Task: estimate the HSE result for MgK4Te3O12 (space group P1, triclinic).
Answer: theoretical band gap 3.03 eV

Task: estimate the r²SCAN result for GaLiSiO4 (space group Fdd2, orthorhombic).
Answer: density 3.08 g/cm³ and cohesive energy 5.46 eV/atom

Task: estimate the r²SCAN result for NiB2O4 (space group C2/c, monoclinic).
Answer: largest atomic moment 1.67 μB, magnetisation 0.00 T and lead of parallel spins over the best other order -11 meV per magnetic atom

Q: What does r²SCAN give for ZnNiMn (space group I4mm, tetragonal)?
A: The energy of formation is -0.21 eV per atom.

Q: What does r2SCAN+U give for TiFe2O4 (space group C2/m, monoclinic)?
A: The volume is 11.1 Å³ per atom.
In the lab, TiFe2O4 (Fd-3m) shows a volume of 11.14 Å³/atom (diffraction).

Q: What does r2SCAN+D4 give for CuBr-IV (space group P4/nmm)?
A: The net moment is 0.00 μB per atom.

Q: What does GGA-PBE give for Th3P4-type Ce3S4?
A: The net moment is 0.56 μB per atom.

Task: estimate the r²SCAN result for Ni3LiO4 (space group I4/mmm, tetragonal).
Answer: net moment 0.00 μB per atom